r2SCAN+rVV10 gives TlF (thallium fluoride) in Pbcm a maximum phonon frequency of 345 cm^-1, a zone-center wavenumber ν$_{LO}$ of the highest longitudinal mode of 344 cm^-1, a first moment of the normalized phonon density of states of 120 cm^-1, an equivalent Debye temperature for the first phonon frequency moment of 231 K, a largest phonon band gap of 0 cm^-1 and an E$_{ZPE}$ of 22.4 meV per atom.

r²SCAN predicts that NaYSiS4 in P21 has a maximum phonon frequency of 600 cm^-1, a zone-center wavenumber ν$_{LO}$ of the highest longitudinal mode of 599 cm^-1, a first moment of the normalized phonon density of states of 230 cm^-1, an equivalent Debye temperature for the first phonon frequency moment of 441 K, a largest phonon band gap of 91 cm^-1 and an E$_{ZPE}$ of 42.8 meV per atom.

r2SCAN+rVV10 predicts that MgAu$_{2}$F$_{8}$ (magnesium gold fluoride) in C2/m has a maximum phonon frequency of 670 cm^-1 and a zone-center wavenumber ν$_{LO}$ of the highest longitudinal mode of 670 cm^-1.

r2SCAN+rVV10 gives B1 RbCl a maximum phonon frequency of 179 cm^-1, a zone-center wavenumber ν$_{LO}$ of the highest longitudinal mode of 179 cm^-1, a first moment of the normalized phonon density of states of 97 cm^-1, an equivalent Debye temperature for the first phonon frequency moment of 187 K, a largest phonon band gap of 12 cm^-1 and an E$_{ZPE}$ of 18.1 meV per atom. Experimentally, RbCl (Fm-3m) has a zone-centre LO phonon of 173 cm⁻¹ (NaCl structure, 80 K, inelastic neutron scattering) and a Debye temperature of 166.9 K (rock salt, 300 K, from elastic constants, Hill average of single-crystal elastic constants, resonance).

r²SCAN gives BaCa(CO3)2 in P21/m a maximum phonon frequency of 1592 cm^-1, a zone-center wavenumber ν$_{LO}$ of the highest longitudinal mode of 1592 cm^-1, a first moment of the normalized phonon density of states of 524 cm^-1, an equivalent Debye temperature for the first phonon frequency moment of 1006 K, a largest phonon band gap of 304 cm^-1 and an E$_{ZPE}$ of 97.5 meV per atom.

r²SCAN predicts that LaFe$_{4}$P$_{12}$ (lanthanum iron phosphide) in Im-3 has a maximum phonon frequency of 434 cm^-1, a first moment of the normalized phonon density of states of 300 cm^-1, an equivalent Debye temperature for the first phonon frequency moment of 576 K, a largest phonon band gap of 7 cm^-1, an E$_{ZPE}$ of 55.8 meV per atom and a constant-volume specific heat (Cv, 298 K) of 0.482 J/g·K. When it is measured, the Debye temperature is 670 K (polycrystal, calorimetric, relaxation calorimetry).

r2SCAN+U gives SrMn$_{2}$CrF$_{8}$ (strontium manganese chromium fluoride) in Cmmm a maximum phonon frequency of 521 cm^-1 and a zone-center wavenumber ν$_{LO}$ of the highest longitudinal mode of 521 cm^-1.

r2SCAN+rVV10 predicts that BaP$_{3}$ (barium phosphide) in C2/m has a maximum phonon frequency of 458 cm^-1, a first moment of the normalized phonon density of states of 226 cm^-1, an equivalent Debye temperature for the first phonon frequency moment of 434 K, a largest phonon band gap of 48 cm^-1, an E$_{ZPE}$ of 42.0 meV per atom and a constant-volume specific heat (Cv, 298 K) of 0.383 J/g·K.

r²SCAN predicts that ZnRuTeO$_{6}$ in P4$_{2}$nm has a maximum phonon frequency of 762 cm^-1, a first moment of the normalized phonon density of states of 384 cm^-1, an equivalent Debye temperature for the first phonon frequency moment of 738 K, a largest phonon band gap of 44 cm^-1, an E$_{ZPE}$ of 71.5 meV per atom and a constant-volume specific heat (Cv, 298 K) of 0.426 J/g·K.

r²SCAN gives Ga7S10 in R32 a maximum phonon frequency of 418 cm^-1, a zone-center wavenumber ν$_{LO}$ of the highest longitudinal mode of 418 cm^-1, a first moment of the normalized phonon density of states of 228 cm^-1, an equivalent Debye temperature for the first phonon frequency moment of 436 K, a largest phonon band gap of 37 cm^-1 and an E$_{ZPE}$ of 42.3 meV per atom.

r²SCAN gives NaCuC2 in P4/mmm a maximum phonon frequency of 1998 cm^-1, a first moment of the normalized phonon density of states of 400 cm^-1, an equivalent Debye temperature for the first phonon frequency moment of 767 K, a largest phonon band gap of 1309 cm^-1, an E$_{ZPE}$ of 74.4 meV per atom and a constant-volume specific heat (Cv, 298 K) of 0.706 J/g·K.

r2SCAN+U gives Zn$_{2}$FeRh$_{3}$O$_{8}$ (zinc iron rhodium oxide) in R-3m a maximum phonon frequency of 647 cm^-1, a first moment of the normalized phonon density of states of 375 cm^-1, an equivalent Debye temperature for the first phonon frequency moment of 720 K, a largest phonon band gap of 11 cm^-1, an E$_{ZPE}$ of 69.8 meV per atom and a constant-volume specific heat (Cv, 298 K) of 0.419 J/g·K.

r²SCAN gives Ba$_{8}$PtSi$_{2}$O$_{14}$ in C2/m a maximum phonon frequency of 958 cm^-1 and a zone-center wavenumber ν$_{LO}$ of the highest longitudinal mode of 954 cm^-1.

r²SCAN gives half-Heusler LiZnAs in F-43m a maximum phonon frequency of 377 cm^-1, a zone-center wavenumber ν$_{LO}$ of the highest longitudinal mode of 361 cm^-1, a first moment of the normalized phonon density of states of 208 cm^-1, an equivalent Debye temperature for the first phonon frequency moment of 399 K, a largest phonon band gap of 125 cm^-1 and an E$_{ZPE}$ of 38.7 meV per atom.

r²SCAN gives Hf3Pd4Bi2Sb2 in I-42m a maximum phonon frequency of 199 cm^-1, a first moment of the normalized phonon density of states of 129 cm^-1, an equivalent Debye temperature for the first phonon frequency moment of 248 K, a largest phonon band gap of 8 cm^-1, an E$_{ZPE}$ of 24.1 meV per atom and a constant-volume specific heat (Cv, 298 K) of 0.163 J/g·K.

r²SCAN predicts that Ca$_{3}$P$_{3}$N$_{7}$ in P2/c has a maximum phonon frequency of 1215 cm^-1, a zone-center wavenumber ν$_{LO}$ of the highest longitudinal mode of 1215 cm^-1, a first moment of the normalized phonon density of states of 496 cm^-1, an equivalent Debye temperature for the first phonon frequency moment of 952 K, a largest phonon band gap of 107 cm^-1 and an E$_{ZPE}$ of 92.3 meV per atom.

r2SCAN+U predicts that BaCo(PO$_{4}$)$_{2}$ in R-3 has a maximum phonon frequency of 1110 cm^-1, a first moment of the normalized phonon density of states of 477 cm^-1, an equivalent Debye temperature for the first phonon frequency moment of 916 K, a largest phonon band gap of 263 cm^-1, an E$_{ZPE}$ of 88.8 meV per atom and a constant-volume specific heat (Cv, 298 K) of 0.510 J/g·K.

r²SCAN predicts that RhB in P63/mmc has a maximum phonon frequency of 669 cm^-1, a first moment of the normalized phonon density of states of 331 cm^-1, an equivalent Debye temperature for the first phonon frequency moment of 634 K, a largest phonon band gap of 0 cm^-1, an E$_{ZPE}$ of 61.5 meV per atom and a constant-volume specific heat (Cv, 298 K) of 0.348 J/g·K.

r2SCAN+U predicts that BiMnIrO$_{6}$ (bismuth manganese iridium oxide) in P4$_{2}$nm (remark: may be too low, without LO-TO splitting) has a maximum phonon frequency of 664 cm^-1.

r2SCAN+rVV10 gives Cs$_{2}$CuCl$_{4}$ (cesium copper chloride) in Pnma a maximum phonon frequency of 328 cm^-1, a zone-center wavenumber ν$_{LO}$ of the highest longitudinal mode of 320 cm^-1, a first moment of the normalized phonon density of states of 119 cm^-1, an equivalent Debye temperature for the first phonon frequency moment of 229 K, a largest phonon band gap of 90 cm^-1 and an E$_{ZPE}$ of 22.2 meV per atom.

r2SCAN+rVV10 predicts that Bi2WO4(TeO3)2 in C2/c has a maximum phonon frequency of 899 cm^-1, a zone-center wavenumber ν$_{LO}$ of the highest longitudinal mode of 899 cm^-1, a first moment of the normalized phonon density of states of 329 cm^-1, an equivalent Debye temperature for the first phonon frequency moment of 632 K, a largest phonon band gap of 63 cm^-1 and an E$_{ZPE}$ of 61.2 meV per atom.

r²SCAN predicts that CaBiO$_{3}$ (calcium bismuth oxide) in R3 has a maximum phonon frequency of 604 cm^-1, a zone-center wavenumber ν$_{LO}$ of the highest longitudinal mode of 604 cm^-1, a first moment of the normalized phonon density of states of 291 cm^-1, an equivalent Debye temperature for the first phonon frequency moment of 559 K, a largest phonon band gap of 26 cm^-1 and an E$_{ZPE}$ of 54.2 meV per atom.

r2SCAN+U predicts that Mg$_{14}$NiVO$_{16}$ (magnesium nickel vanadium oxide) in P4/mmm has a maximum phonon frequency of 697 cm^-1, a zone-center wavenumber ν$_{LO}$ of the highest longitudinal mode of 690 cm^-1, a first moment of the normalized phonon density of states of 393 cm^-1, an equivalent Debye temperature for the first phonon frequency moment of 753 K, a largest phonon band gap of 0 cm^-1 and an E$_{ZPE}$ of 73.0 meV per atom.

r2SCAN+U predicts that Mo$_{2}$Si$_{4}$O$_{7}$(PO$_{4}$)$_{4}$ in P-1 has a maximum phonon frequency of 1282 cm^-1, a zone-center wavenumber ν$_{LO}$ of the highest longitudinal mode of 1282 cm^-1, a first moment of the normalized phonon density of states of 535 cm^-1, an equivalent Debye temperature for the first phonon frequency moment of 1027 K, a largest phonon band gap of 171 cm^-1 and an E$_{ZPE}$ of 99.6 meV per atom.